{"compound": "HfOS", "space_group": "P4/nmm", "method": "r²SCAN", "band gap pressure coefficient [meV/GPa]": -21.9, "theoretical band gap volume deformation potential [eV]": 4.09, "theoretical slope of the minimum direct gap vs. ln(V/V_0) [eV]": 4.09, "hydrostatic bulk modulus [GPa]": 187}
{"compound": "Ca2GaIrO6", "space_group": "P2_1/c", "method": "r²SCAN", "band gap pressure coefficient [meV/GPa]": -6.6, "theoretical band gap volume deformation potential [eV]": 1.20, "theoretical slope of the minimum direct gap vs. ln(V/V_0) [eV]": 1.11, "logarithmic derivative of the magnetic moment with respect to volume": 0.26, "hydrostatic bulk modulus [GPa]": 181}
{"compound": "Sb2S3", "space_group": "P2_1/m", "method": "r2SCAN+rVV10", "band gap pressure coefficient [meV/GPa]": -80.3, "theoretical band gap volume deformation potential [eV]": 2.03, "theoretical slope of the minimum direct gap vs. ln(V/V_0) [eV]": 0.52, "hydrostatic bulk modulus [GPa]": 25.3, "measured": "Sb2S3 (Pnma): pressure slope of the gap = -70 meV/GPa, bulk modulus = 27.2 GPa (300 K, synchrotron powder XRD)"}
{"compound": "Sb2OSe2", "space_group": "C2/m", "method": "r2SCAN+rVV10", "band gap pressure coefficient [meV/GPa]": -73.3, "theoretical band gap volume deformation potential [eV]": 1.96, "theoretical slope of the minimum direct gap vs. ln(V/V_0) [eV]": 1.71, "hydrostatic bulk modulus [GPa]": 26.8}
{"compound": "K3BS3O12", "space_group": "Ibca", "method": "r²SCAN", "band gap pressure coefficient [meV/GPa]": 94.7, "theoretical band gap volume deformation potential [eV]": -2.73, "theoretical slope of the minimum direct gap vs. ln(V/V_0) [eV]": -2.73, "hydrostatic bulk modulus [GPa]": 28.8}
{"compound": "NH4InCl4", "space_group": "I4_1/a", "method": "r2SCAN+rVV10", "band gap pressure coefficient [meV/GPa]": 22.3, "theoretical band gap volume deformation potential [eV]": -0.37, "theoretical slope of the minimum direct gap vs. ln(V/V_0) [eV]": -0.37, "hydrostatic bulk modulus [GPa]": 16.7}
{"compound": "Ta4Rh5Sb5", "space_group": "I-4", "method": "r²SCAN", "band gap pressure coefficient [meV/GPa]": 2.6, "theoretical band gap volume deformation potential [eV]": -0.41, "theoretical slope of the minimum direct gap vs. ln(V/V_0) [eV]": -0.34, "hydrostatic bulk modulus [GPa]": 158}
{"compound": "Ca(AsF6)2", "space_group": "P-4m2", "method": "r2SCAN+rVV10", "band gap pressure coefficient [meV/GPa]": -34.3, "theoretical band gap volume deformation potential [eV]": 0.64, "theoretical slope of the minimum direct gap vs. ln(V/V_0) [eV]": 0.75, "hydrostatic bulk modulus [GPa]": 18.5}
{"compound": "BiGaO2S", "space_group": "P4mm", "method": "r²SCAN", "band gap pressure coefficient [meV/GPa]": -3.2, "theoretical band gap volume deformation potential [eV]": 0.34, "theoretical slope of the minimum direct gap vs. ln(V/V_0) [eV]": -7.24, "hydrostatic bulk modulus [GPa]": 105}
{"compound": "MgCr2F12", "space_group": "P-1", "method": "r2SCAN+U+rVV10", "band gap pressure coefficient [meV/GPa]": -26.5, "theoretical band gap volume deformation potential [eV]": 0.66, "theoretical slope of the minimum direct gap vs. ln(V/V_0) [eV]": 0.85, "logarithmic derivative of the magnetic moment with respect to volume": -0.01, "hydrostatic bulk modulus [GPa]": 24.9}
{"compound": "BaBiO2Cl", "space_group": "Cmcm", "method": "r²SCAN", "band gap pressure coefficient [meV/GPa]": 39.7, "theoretical band gap volume deformation potential [eV]": -1.54, "theoretical slope of the minimum direct gap vs. ln(V/V_0) [eV]": -1.57, "hydrostatic bulk modulus [GPa]": 38.8}
{"compound": "K3(HF)2(HSO4)(SO4)", "space_group": "C2", "method": "r²SCAN", "band gap pressure coefficient [meV/GPa]": 181, "theoretical band gap volume deformation potential [eV]": -4.26, "theoretical slope of the minimum direct gap vs. ln(V/V_0) [eV]": -4.43, "hydrostatic bulk modulus [GPa]": 23.5}
{"compound": "Mg(VO)2(PO4)2", "space_group": "C2/m", "method": "r2SCAN+U", "band gap pressure coefficient [meV/GPa]": -4.3, "theoretical band gap volume deformation potential [eV]": 0.48, "theoretical slope of the minimum direct gap vs. ln(V/V_0) [eV]": 0.74, "logarithmic derivative of the magnetic moment with respect to volume": 0.29, "hydrostatic bulk modulus [GPa]": 112}
{"compound": "Mo2Si4O7(PO4)4", "space_group": "P-1", "method": "r2SCAN+U", "band gap pressure coefficient [meV/GPa]": -7.7, "theoretical band gap volume deformation potential [eV]": 0.20, "theoretical slope of the minimum direct gap vs. ln(V/V_0) [eV]": 0.20, "logarithmic derivative of the magnetic moment with respect to volume": 0.03, "hydrostatic bulk modulus [GPa]": 26.0}
{"compound": "CsVCl3", "space_group": "P63/mmc", "method": "r2SCAN+U+rVV10", "band gap pressure coefficient [meV/GPa]": -17.5, "theoretical band gap volume deformation potential [eV]": 0.37, "theoretical slope of the minimum direct gap vs. ln(V/V_0) [eV]": 0.37, "logarithmic derivative of the magnetic moment with respect to volume": 0.09, "hydrostatic bulk modulus [GPa]": 21.4}
{"compound": "ZnFeF4", "space_group": "Cmmm", "method": "r2SCAN+U", "band gap pressure coefficient [meV/GPa]": 18.2, "theoretical band gap volume deformation potential [eV]": -2.09, "theoretical slope of the minimum direct gap vs. ln(V/V_0) [eV]": -2.03, "logarithmic derivative of the magnetic moment with respect to volume": 0.00, "hydrostatic bulk modulus [GPa]": 115}
{"compound": "Nb2Ru3Ge2", "space_group": "R3m", "method": "r²SCAN", "band gap pressure coefficient [meV/GPa]": -3.4, "theoretical band gap volume deformation potential [eV]": 0.76, "theoretical slope of the minimum direct gap vs. ln(V/V_0) [eV]": 1.24, "hydrostatic bulk modulus [GPa]": 224}
{"compound": "layered perovskite KLaTiO4", "method": "r²SCAN", "band gap pressure coefficient [meV/GPa]": 19.3, "theoretical band gap volume deformation potential [eV]": -1.95, "theoretical slope of the minimum direct gap vs. ln(V/V_0) [eV]": -2.12, "hydrostatic bulk modulus [GPa]": 101}
{"compound": "RbMnF4", "space_group": "P21/c", "method": "r2SCAN+U", "band gap pressure coefficient [meV/GPa]": -78.6, "theoretical band gap volume deformation potential [eV]": 3.24, "theoretical slope of the minimum direct gap vs. ln(V/V_0) [eV]": 3.58, "logarithmic derivative of the magnetic moment with respect to volume": 0.04, "hydrostatic bulk modulus [GPa]": 41.2, "measured": "bulk modulus = 49 GPa (powder, 295 K, energy-dispersive X-ray diffraction under pressure)"}
{"compound": "Rb4Ge3B6O17", "space_group": "Cc", "method": "r²SCAN", "band gap pressure coefficient [meV/GPa]": 82.4, "theoretical band gap volume deformation potential [eV]": -3.51, "theoretical slope of the minimum direct gap vs. ln(V/V_0) [eV]": -3.45, "hydrostatic bulk modulus [GPa]": 42.6}
{"compound": "C13H9N5O5Zn", "space_group": "C2/c", "method": "r2SCAN+rVV10", "band gap pressure coefficient [meV/GPa]": -78.8, "theoretical band gap volume deformation potential [eV]": 1.84, "theoretical slope of the minimum direct gap vs. ln(V/V_0) [eV]": 1.33, "hydrostatic bulk modulus [GPa]": 23.3}
{"compound": "ordered Ba0.875Sr0.125TiO3", "space_group": "I4mm", "method": "r²SCAN", "band gap pressure coefficient [meV/GPa]": 7.1, "theoretical band gap volume deformation potential [eV]": -0.84, "hydrostatic bulk modulus [GPa]": 117}
{"compound": "C6H18Cl2N2O2", "space_group": "P-1", "method": "r2SCAN+rVV10", "band gap pressure coefficient [meV/GPa]": 219, "theoretical band gap volume deformation potential [eV]": -3.66, "theoretical slope of the minimum direct gap vs. ln(V/V_0) [eV]": -3.67, "hydrostatic bulk modulus [GPa]": 16.7}
{"compound": "CaCr2S4", "space_group": "Imma", "method": "r²SCAN", "band gap pressure coefficient [meV/GPa]": -47.3, "theoretical band gap volume deformation potential [eV]": 3.38, "theoretical slope of the minimum direct gap vs. ln(V/V_0) [eV]": 3.50, "logarithmic derivative of the magnetic moment with respect to volume": 0.38, "hydrostatic bulk modulus [GPa]": 71.6}